{"formula": "Mg2ZnBN3", "sg": "P63/mmc", "xc": "r²SCAN", "volume [Å³ per atom]": 12}
{"formula": "tetragonal TaRuPb2O6", "sg": "#123", "case": "at a pressure of 5 GPa", "xc": "TPSS", "volume [Å³ per atom]": 13}
{"formula": "orthorhombic AlIn3SbP2As", "sg": "#46", "case": "ε_biax = -1% in the (001) plane", "xc": "HSE", "volume [Å³ per atom]": 27}
{"formula": "trigonal ZrLaSbO6", "sg": "#149", "xc": "r²SCAN", "volume [Å³ per atom]": 15}
{"formula": "monoclinic VRbOCl4", "sg": "#5", "xc": "r²SCAN+D3(BJ)", "volume [Å³ per atom]": 24}
{"formula": "Ca3Zn2Ga", "sg": "P-3m1", "xc": "GGA-PBEsol", "volume [Å³ per atom]": 24}
{"formula": "rhombohedral TiLiNaTeO6", "sg": "#146", "xc": "SevenNet-l3i5 (machine-learned potential)", "volume [Å³ per atom]": 13}
{"formula": "Kr", "sg": "Im-3m", "xc": "MACE-MPA-0+D3(BJ) (machine-learned potential)", "volume [Å³ per atom]": 46}
{"formula": "orthorhombic Pb2Ta", "sg": "#70", "case": "uniaxial strain ε = +2% along [010]", "xc": "r²SCAN", "volume [Å³ per atom]": 24}
{"formula": "rhombohedral Sn3GeSe4", "sg": "#160", "xc": "PET-MAD-S 1.6 (machine-learned potential)", "volume [Å³ per atom]": 28}
{"formula": "SrLaCuS3", "sg": "Cmcm", "xc": "PET-OMAD-S (machine-learned potential)", "volume [Å³ per atom]": 23}
{"formula": "cubic ZnLi4Hf", "sg": "#216", "xc": "OFR2", "volume [Å³ per atom]": 16}
{"formula": "triclinic Th2NAsO", "sg": "#1", "xc": "r²SCAN", "volume [Å³ per atom]": 20}
{"formula": "Mg3HgZn4Se8", "sg": "P3m1", "xc": "HSE", "volume [Å³ per atom]": 25}
{"formula": "tetragonal PbZnCdSe4", "sg": "#82", "xc": "GGA-PBEsol", "volume [Å³ per atom]": 27}
{"formula": "Ni3PdPt4Bi8", "sg": "P-3m1", "xc": "GGA-PBEsol", "volume [Å³ per atom]": 21}
{"formula": "tetragonal Mo5Mn4V", "sg": "#123", "xc": "HSE", "volume [Å³ per atom]": 13}
{"formula": "CdHg3S4", "sg": "R3m", "xc": "SevenNet-l3i5+D3(BJ) (machine-learned potential)", "volume [Å³ per atom]": 26}
{"formula": "rhombohedral WMoRb2Cl12", "sg": "#166", "case": "ε_biax = +1.5% in the (0001) plane", "xc": "GGA-PBEsol", "volume [Å³ per atom]": 28}
{"formula": "SrAg2Al2", "sg": "P4/nmm", "xc": "r²SCAN+rVV10+SOC", "volume [Å³ per atom]": 22}
{"formula": "rhombohedral CsGeF3", "sg": "#161", "xc": "r²SCAN", "volume [Å³ per atom]": 21}
{"formula": "monoclinic Ti5Ta2", "sg": "#12", "xc": "GGA-PBEsol", "volume [Å³ per atom]": 17}
{"formula": "monoclinic Cd6S3SeTe2", "sg": "#8", "xc": "GGA-PBEsol", "volume [Å³ per atom]": 28}
{"formula": "tetragonal BiSO", "sg": "#139", "xc": "DFT-LDA", "volume [Å³ per atom]": 18}
{"formula": "cubic Mo3Ti", "sg": "#225", "case": "at a pressure of 5 GPa", "xc": "revTPSS", "volume [Å³ per atom]": 15}
{"formula": "tetragonal IrPbBaGe2", "sg": "#107", "xc": "r²SCAN", "volume [Å³ per atom]": 24}
{"formula": "tetragonal PdVTa", "sg": "#99", "case": "at a pressure of 3 GPa", "xc": "PET-OMat-S (machine-learned potential)", "volume [Å³ per atom]": 15}
{"formula": "orthorhombic YbLaSe2S", "sg": "#36", "xc": "GGA-PBEsol", "volume [Å³ per atom]": 25}
{"formula": "CO2 phase III", "xc": "r²SCAN+D3(BJ)", "remark": "doubtful: two programs disagree under rVV10", "volume [Å³ per atom]": 14, "experiment": "CO2 (Pa-3): volume 14.82 Å³/atom (150 K, diffraction)"}
{"formula": "tetragonal ZrPbO3", "sg": "#87", "case": "at a pressure of 5 GPa", "xc": "r²SCAN", "volume [Å³ per atom]": 15, "experiment": "ZrPbO3 (Pbam) at ambient pressure: volume 14.27 Å³/atom (100 K, diffraction)"}
{"formula": "tetragonal Mn2HfAs2", "sg": "#139", "xc": "GGA-PBEsol", "volume [Å³ per atom]": 15}
{"formula": "tetragonal Pt5ScSb", "sg": "#123", "xc": "HISS+SOC", "volume [Å³ per atom]": 17}